SiTe2 (silicon ditelluride) in Ibam, ε_biax = +1.5% in the (001) plane by vdW-DF3-opt1 => volume 33.8 Å³ per atom
Cu2Pt2AsPS4 in Cm, at 4 gigapascals by r²SCAN => volume 16.5 Å³ per atom
Zn2HgMgS4 in R3m, ε_biax = -1.2% in the (0001) plane by r2SCAN+D4 => volume 21.3 Å³ per atom
AlRhPt2 in P4/mmm by GGA-PBEsol => volume 14.2 Å³ per atom
Zn2Ca2Sr in Cmmm by HSE => volume 33.0 Å³ per atom
Zn3MgCd2S6 in P1 by MACE-MPA-0 (machine-learned potential) => volume 22.5 Å³ per atom
Ag8Pt in I4/mmm by MACE-MPA-0 (machine-learned potential) => volume 17.6 Å³ per atom
SnSi6C in P3m1, at 5 gigapascals by HSE => volume 18.2 Å³ per atom
TlInS2 (thallium indium disulfide) in R3m by GGA-PBEsol => volume 23.4 Å³ per atom [lab value: TlInS2 (P63/mmc): volume = 23.43 Å³/atom (diffraction)]
Al3BAs3Sb in P3m1 by HSE => volume 22.1 Å³ per atom
Ga3TlTe4S4 in P1 by r²SCAN => volume 27.8 Å³ per atom
Ge5Se4Te in I4/mmm by PET-MAD-S 1.6 (machine-learned potential) => volume 23.3 Å³ per atom
TiSe2 in R3m by rVV10 => volume 22.7 Å³ per atom [lab value: TiSe2 (P-3m1): volume = 21.80 Å³/atom (diffraction)]
ZnRh3La2 in R-3m by GGA-PBEsol => volume 18.3 Å³ per atom
VTa5CN5 in P3m1 by GGA-PBEsol => volume 10.4 Å³ per atom
Zn2SiGeN4 in Pc by GGA-PBEsol => volume 10.8 Å³ per atom